DFT results

When LiPt5 (P6/mmm, #191) is calculated with revPBE, the volume is 18 Å3/atom.
We ran r2SCAN meta-GGA on AlB2-type VB2 (P6/mmm, #191) (pressurized to 5 GPa) and found that its volume is 8 Å3/atom. Experimentally, VB2 (P6/mmm) at ambient pressure has a volume of 7.93 Å³/atom (295 K, diffraction).
When 3C-SiC (F-43m) (+1% biaxial strain in the (110) plane) is calculated with MEAM (force field), the volume is 10 Å3/atom. Experiment gives unstrained SiC (F-43m) a volume of 10.35 Å³/atom (diffraction).
When wurtzite BeO (pressurized to 12 GPa) is calculated with Tersoff (force field), the volume is 7 Å3/atom. Measurements on BeO (P63mc) at ambient pressure find a volume of 6.90 Å³/atom (diffraction).
When ZrO2 (P42/nmc, #137) (pressurized to 7.5 GPa) is calculated with DFT (PBE), the volume is 11 Å3/atom. Experiment gives ZrO2 (P42/nmc) at ambient pressure a volume of 11.16 Å³/atom (diffraction).
We ran r2SCAN meta-GGA on rock-salt ScS (Fm-3m, #225) and found that its volume is 18 Å3/atom. Measurements on it find a volume of 17.23 Å³/atom (diffraction).
When B2NP (Pmc21, #26) is calculated with WC, the volume is 9 Å3/atom.
We ran PBE+D3 on ordered Ga0.5Al0.5N (P3m1, #156) (+1% isotropic strain within the (11-20) plane) and found that its volume is 11 Å3/atom.
We ran PET-OMAD-S (machine-learned potential) on Heusler NbRu2Al and found that its volume is 14 Å3/atom. When NbRu2Al (Fm-3m) is measured, the volume is 14.43 Å³/atom (diffraction).
We ran PET-OMAD-S (machine-learned potential) on TaO (Pm-3m, #221) and found that its volume is 12 Å3/atom. In experiments on TaO (Fm-3m), the volume is 10.81 Å³/atom (diffraction).
We ran vdW-DF on CaNi2As2 (I4/mmm, #139) and found that its volume is 18 Å3/atom.
When Li8Te3O (Pm-3m, #221) is calculated with r2SCAN meta-GGA, the volume is 19 Å3/atom.
We ran DFT (PBE) on zinc-blende AlP (F-43m, #216) (pressurized to 3 GPa) and found that its volume is 20 Å3/atom.
We ran SevenNet-l3i5+D3(BJ) (machine-learned potential) on ordered In0.5Ga0.5N (P-4m2, #115) (+2% isotropic strain within the (110) plane) and found that its volume is 14 Å3/atom.
We ran PET-OMat-S (machine-learned potential) on Ti3Al (P63/mmc) and found that its volume is 17 Å3/atom. In the lab, Ti3Al (P63/mmc) shows a volume of 16.72 Å³/atom (300 K, diffraction).
We ran optB88-vdW on YGaN2 (P-4m2, #115) and found that its volume is 15 Å3/atom.